Crystal, Space group, System, Theory, Remark, Result, lab value
Al4SiO8, "C2/m, monoclinic", -1.2% biaxial strain in the (001) plane, DFT (PBEsol), -, effective mass of electrons 0.40 m_0, -
IrNiAg3Pt2, "Cm, monoclinic", on the lattice of IrNiCu2Ag3, DFT (PBEsol), -, total magnetic moment per atom 0.15 Bohr magnetons per atom, -
RuSb, Pnma, +1.6% biaxial strain in the (010) plane, CHGNet 0.3.0 (machine-learned potential), doubtful: it relaxed to a cell whose proportions differ from the given one's by over 8%, average volume per atom 18.8 Å^3/atom, unstrained RuSb (Pnma): volume 18.15 Å³/atom (diffraction)
Y2MnS4, "Fd-3m, cubic", +1% uniaxial strain along [001], DFT (PBEsol), -, "orientationally averaged effective hole mass (harmonic average) 0.435 m_0; max. atomic spin moment m_s 4.224 Bohr magnetons; E_MCA (positive: easy axis, negative: easy plane) 0.000 meV atom⁻¹; MAE per unit volume (positive for easy-axis anisotropy) -0.002 MJ/m³; local orbital moment on the most magnetic species 0.003 Bohr magnetons; strain energy per atom 0.370 meV atom⁻¹", -
ordered ZnS0.25Se0.5Te0.25, "Pmm2, orthorhombic", at 2 GPa, r2SCAN meta-GGA, -, average volume per atom 22.5 Å^3/atom, -
C2H18CdN2O12S2, "P-1, triclinic", at 1 GPa, rVV10, -, theoretical E_gap 4.50 eV, -
Gd2CN2O2, "P-3m1, trigonal", -, SevenNet-l3i5 (machine-learned potential), -, E_form -2.17 eV/atom, -
C18H14O2S2, P-1, at 2 GPa, rev-vdW-DF2, -, theoretical E_gap 0.66 eV, -